r²SCAN+U run on monoclinic VAlLa2O6 [P2_1/c, no. 14] finished: ΔEf = -3.48 eV/atom
HSE06 hybrid DFT run on rhombohedral InGeSe [R-3m, no. 166] finished: ΔEf = -0.42 eV/atom
r2SCAN meta-GGA run on MgSc2S4 [Fd-3m] finished: ΔEf = -2.06 eV/atom
r²SCAN+rVV10 run on AgHg2AlSe4 [I-42m] finished: ΔEf = -0.47 eV/atom
r2SCAN meta-GGA run on cubic Au4K3Cs12 [Im-3m, no. 229] finished: ΔEf = -0.13 eV/atom
r2SCAN meta-GGA run on Zr5Pb3 [P63/mcm] finished: ΔEf = -0.38 eV/atom [observed: formation enthalpy -404 kJ/mol, or -0.524 eV per atom (give or take 0.032, by direct synthesis calorimetry)]
r2SCAN meta-GGA run on hexagonal Ir6DyB4 [P6/mmm, no. 191] finished: ΔEf = -0.54 eV/atom
r²SCAN+rVV10 run on monoclinic InZnAgSe3 [Cm, no. 8] finished: ΔEf = -0.59 eV/atom
HSE06 hybrid DFT run on orthorhombic AlAsO3 [Pnma, no. 62] finished: ΔEf = -1.91 eV/atom
HSEsol run on CuCd2GaTe4 [I-4] finished: ΔEf = -0.46 eV/atom
r2SCAN meta-GGA run on Y5SbSe4 [Immm] finished: ΔEf = -1.88 eV/atom
r2SCAN meta-GGA run on orthorhombic Al2Sc3B2 [Cmmm, no. 65] finished: ΔEf = -0.64 eV/atom
r²SCAN+rVV10 run on BaSF [C2/m] finished: ΔEf = -2.98 eV/atom
r2SCAN meta-GGA run on monoclinic AlInSeS2 [Cc, no. 9] finished: ΔEf = -0.96 eV/atom
r2SCAN meta-GGA run on Tm3Cu4Si4 [Immm] finished: ΔEf = -0.69 eV/atom
r2SCAN meta-GGA run on Pt4Au5 [I4/mmm] finished: ΔEf = 0.06 eV/atom